Experimentally, AgGaSe2 (I-42d) has a = 5.985, c = 10.9 Å (chalcopyrite, 298 K). According to LAK, chalcopyrite AgGaSe$_{2}$ (I$\bar{4}$2d) has a cell length a of 6.165 Å and a unit-cell parameter c of 11.113 Å.
Experiment gives BaCuTeF (P4/nmm) a = 4.43, c = 9.371 Å (cell quoted from ICSD entry 245624). At the vdW-DF-cx level, BaCuTeF (P4/nmm) shows a cell length a of 4.396 Å and a unit-cell parameter c of 9.215 Å.
In experiments on ZrSiO4 (I41/amd), a = 6.604, c = 6.006 Å (zircon, natural, annealed 1 h at 1100 C in borate flux, X-ray powder diffraction). According to LAK, zircon-type ZrSiO$_{4}$ has a cell length a of 6.657 Å and a unit-cell parameter c of 6.016 Å.
According to r2SCAN+D3, AsSe$_{2}$Tl (P2$_{1}$/c, #14) has a cell length a of 6.271 Å, a b-axis length of 23.760 Å, a unit-cell parameter c of 12.475 Å and an angle β between lattice vectors a and c of 107.75 degrees.
When LaBr3 (P63/m) is measured, a = 7.965, c = 4.512 Å (diffraction). At the revPBE level, hexagonal LaBr$_{3}$ (P6$_{3}$/m) shows a cell length a of 8.479 Å and a unit-cell parameter c of 4.429 Å.
In the lab, LaOBr (P4/nmm) shows a = 4.159, c = 7.392 Å. According to HSE06, LaOBr (P4/nmm) has a cell length a of 4.076 Å and a unit-cell parameter c of 8.516 Å.
When YAu2 (I4/mmm) is measured, a = 3.691, c = 8.959 Å (MoSi2 type). According to PBE0, YAu2 (I4/mmm) has a cell length a of 3.722 Å and a unit-cell parameter c of 9.036 Å.
Experimentally, LaSe (Fm-3m) has a = 6.048 Å (diffraction). According to LAK, rock-salt LaSe (Fm-3m) has a cell length a of 6.199 Å.
Experimentally, ScAg (Pm-3m) has a = 3.412 Å (CsCl type, 298 K). At the r2SCAN+D3 level, B2 ScAg shows a cell length a of 3.391 Å.
In the lab, Cs2CdGe3Se8 (P212121) shows a = 7.705, b = 12.682, c = 17.821 Å (293 K, diffraction, on the paper's own axes). According to GGA-PBEsol, Cs2CdGe3Se8 (P212121) has a cell length a of 7.698 Å, a b-axis length of 12.689 Å and a unit-cell parameter c of 17.710 Å.
Experimentally, MgBr2 (P-3m1) has a = 3.815 Å (CdI2 type). According to HSE06+D3, MgBr2 (P-3m1) has a cell length a of 3.796 Å and a unit-cell parameter c of 6.136 Å.
In experiments on Li2ZrO3 (C2/c), a = 5.427, b = 9.031, c = 5.423 Å (powder X-ray diffraction, on the paper's own axes). At the r2SCAN+rVV10 level, monoclinic Li2ZrO3 (C2/c) shows a cell length a of 5.323 Å, a b-axis length of 9.024 Å, a unit-cell parameter c of 5.366 Å and an angle β between lattice vectors a and c of 111.51 degrees.
Experiment gives YbCd6 (I23) a = 15.638 Å (diffraction). According to HSEsol, YbCd$_{6}$ intermetallic (I23) has a cell length a of 15.520 Å.
Experimentally, HfMo2 (Fd-3m) has a = 7.562 Å (MgCu2 type). At the r²SCAN level, C15 HfMo$_{2}$ shows a cell length a of 7.551 Å.
As measured, Cs2ZnGe3Te8 (P212121) has a = 8.134, b = 13.114, c = 18.826 Å (293 K, diffraction, on the paper's own axes). According to GGA-PBEsol, Cs$_{2}$ZnGe$_{3}$Te$_{8}$ (P2$_{1}$2$_{1}$2$_{1}$) has a cell length a of 8.145 Å, a b-axis length of 12.887 Å and a unit-cell parameter c of 18.644 Å.
Experiment gives Rh2FeSn (I4/mmm) a = 4.15, c = 6.912 Å (tetragonally distorted Heusler, 293 K). At the PBE0 level, Rh2FeSn (I4/mmm) shows a cell length a of 4.155 Å and a unit-cell parameter c of 6.904 Å.
As measured, TaNi3 (P21/m) has a = 4.532, b = 5.125, c = 8.632 Å (quoted cell, on the paper's own axes). According to HSE06, monoclinic TaNi$_{3}$ has a cell length a of 4.498 Å, a b-axis length of 5.048 Å, a unit-cell parameter c of 8.571 Å and an angle β between lattice vectors a and c of 100.95 degrees.
According to r²SCAN, bismuth magnesium vanadium oxide (BiMg$_{2}$VO$_{6}$) (Pnma) has a cell length a of 12.247 Å, a b-axis length of 5.451 Å and a unit-cell parameter c of 7.909 Å.
In experiments on TaC (Fm-3m), a = 4.456 Å (rock salt, 300 K, powder XRD). According to revPBE+D3, rock-salt TaC (Fm$\bar{3}$m) has a cell length a of 4.431 Å.
Experiment gives BaTe (Fm-3m) a = 6.99 Å (rock-salt, 298 K). According to BLYP, rock-salt BaTe (Fm-3m) has a cell length a of 7.203 Å.
As measured, BeH2 (Ibam) has a = 4.16, b = 9.082, c = 7.707 Å (diffraction, on the paper's own axes). According to RPBE, body-centered orthorhombic BeH$_{2}$ has a cell length a of 4.337 Å, a b-axis length of 9.205 Å and a unit-cell parameter c of 7.775 Å.
In the lab, Te (P3121) shows a = 4.45, c = 5.95 Å (hexagonal, helical chains, 295 K). At the AM05 level, trigonal Te (P3$_{1}$21) shows a cell length a of 4.357 Å and a unit-cell parameter c of 5.940 Å.
In the lab, CrCl3 (C2/m) shows a = 5.959, b = 10.321, c = 6.114 Å (monoclinic layered, 298 K, single crystal diffraction, on the paper's own axes). At the r²SCAN level, CrCl3 (C2/m) shows a cell length a of 6.010 Å, a b-axis length of 10.407 Å, a unit-cell parameter c of 6.328 Å and an angle β between lattice vectors a and c of 107.74 degrees.
As measured, RhGe (Pnma) has a = 5.7, b = 3.25, c = 6.48 Å (diffraction, on the paper's own axes). At the LAK level, RhGe (Pnma) shows a cell length a of 5.754 Å, a b-axis length of 3.324 Å and a unit-cell parameter c of 6.567 Å.